Formula & Symmetry & System & Method & Remark & Result & experiment \\
\hline
chalcopyrite CuInSe$_2$ & - & under uniaxial strain of -2% in the [001] direction & DFT-PBE & - & average volume per atom 25.2 Å³ per atom & unstrained CuInSe2 (I-42d): volume 24.24 Å³/atom (diffraction) \\
zirconium bromide (ZrBr$_2$) & - & ultrathin sheet & DFT (LDA) & - & ionization potential (IP) 4.47 eV & - \\
Ru-Ag compound RuAg & R$\bar{3}$m & - & DFT-PBE & - & average electron speed at the Fermi level 3.986 10⁵ m/s; spin polarization near E$_F$ 13.43 %; max. atomic spin moment m$_s$ 0.814 μB & - \\
AgI & F-43m & - & GFN1-xTB (tight binding) & - & average volume per atom 36.0 Å³ per atom & volume 34.31 Å³/atom (diffraction) \\
InAlN2 & P3m1 & on the lattice of ScAlN2 & DFT-PBE & - & elastic stiffness constant C$_{33}$ 307.1 GPa; elastic stiffness constant C$_{44}$ 57.74 GPa; polycrystalline Poisson's ratio ν (Hill average) 0.343; aggregate compressional wave velocity V$_P$ 7.048 km s⁻¹; speed of sound (shear waves, polycrystal) 3.448 km s⁻¹; θ$_D$ from elastic constants 495.9 K & - \\
Ba2ZrSnO6 & Fm-3m & +1.5% uniaxial strain along [111] & DFT-PBE & doubtful & hole eff. mass (directional harmonic avg.) 1.245 m₀ & - \\
rubidium palladium telluride (Rb$_2$PdTe$_2$) & Immm & +3% biaxial strain in (001), no Poisson relaxation & DFT-PBE & - & strain energy 11.30 meV/atom; avg. in-plane stress (+ = tension) 1.523 GPa & - \\
AsSc$_3$SeTe$_5$ & Cm & - & PBE+D3(BJ) & - & average of the 5 shortest interatomic distances from the Sc site 2.914 Å & - \\
Ag-Zn-Al-Sn compound Ag$_3$Zn$_3$AlSn & Pm & - & SevenNet-0 (machine-learned potential) & - & B$_0$ 66 GPa & - \\
K & Im$\bar{3}$m & - & PW91 & - & B$_0$ 4 GPa & bulk modulus 3.33 GPa (cubic, 298 K) \\
Cs2SnCdI6 & P4/m & +1.5% biaxial strain in the (100) plane & AM05 & doubtful: it includes the strain energy of another functional's geometry & strain energy 4.270 meV/atom & - \\
hafnium zirconium silicide (HfZrSi$_4$) & Amm2 & - & MACE-MPA-0 (machine-learned potential) & - & Voigt–Reuss–Hill shear modulus 106.3 GPa; Young's modulus (Voigt–Reuss–Hill average) 256.2 GPa & - \\
barium titanium tin oxide (Ba$_2$TiSnO$_6$) & Fm$\bar{3}$m & - & revTPSS & doubtful: it includes the strain energy of another functional's geometry & ΔH$_f$ -2.74 eV atom⁻¹ & - \\
WMoS6 & P4/mmm & - & DFT-PBE & - & electronic density of states near the Fermi level (within about 0.2 eV) 0.662 states/eV per atom & - \\
tungsten molybdenum rhenium telluride (W$_2$MoReTe$_8$) & Pmm2 & - & rev-vdW-DF2 & - & ΔH$_f$ -0.04 eV atom⁻¹ & - \\
B2 RuTi & Pm$\bar{3}$m & - & DFT-PBEsol & without LO-TO splitting & highest optical phonon frequency at Γ 231 cm⁻¹ & - \\
strontium titanium zirconium oxide (Sr$_2$TiZrO$_6$) & P4/mmm & - & DFT-PBEsol & - & ΔH$_f$ -3.27 eV atom⁻¹ & - \\
As$_2$Ga$_5$P$_3$ & R3m & under uniaxial strain of -1.5% in the [1$\bar{1}$00] direction & DFT-PBE & - & unit-cell parameter a 3.920 Å; cell parameter along the c axis 48.61 Å; ρ 4.510 g/cm^3; average nearest-neighbour interatomic distance 2.401 Å; smallest first-neighbour distance of phosphorus 2.382 Å; maximum distance from P to its first-shell neighbors 2.408 Å & - \\
K2NaAlF6 & Fm-3m & - & DFT-PBE & - & average volume per atom 14.1 Å³ per atom & volume 13.36 Å³/atom (diffraction) \\
Pt-Ag-Ni-Al compound PtAgNiAl & Pmmm & - & PET-OMat-S (machine-learned potential) & - & average volume per atom 14.3 Å³ per atom & - \\
AsIn$_5$Sb$_4$ & R3m & - & WC & - & average volume per atom 33.9 Å³ per atom & - \\
Hf2Si3C5 & P3m1 & - & DFT-PBEsol & - & average volume per atom 12.5 Å³ per atom & - \\
L12 Ga$_3$Lu & - & under uniaxial strain of +1.5% in the [111] direction & BLYP & without LO-TO splitting & highest optical phonon frequency at Γ 143 cm⁻¹ & - \\
Mn-Pt compound MnPt$_3$ & Pm$\bar{3}$m & lattice fixed to that of MnNi$_3$ & DFT-PBE & - & electronic density of states near the Fermi level (within about 0.2 eV) 0.778 states/eV per atom; spin polarization near E$_F$ 43.98 %; Voigt–Reuss–Hill shear modulus 259.6 GPa; Young's modulus (Voigt–Reuss–Hill average) 701.7 GPa; elastic stiffness constant C$_{11}$ 1002 GPa; elastic stiffness constant C$_{12}$ 682.9 GPa & - \\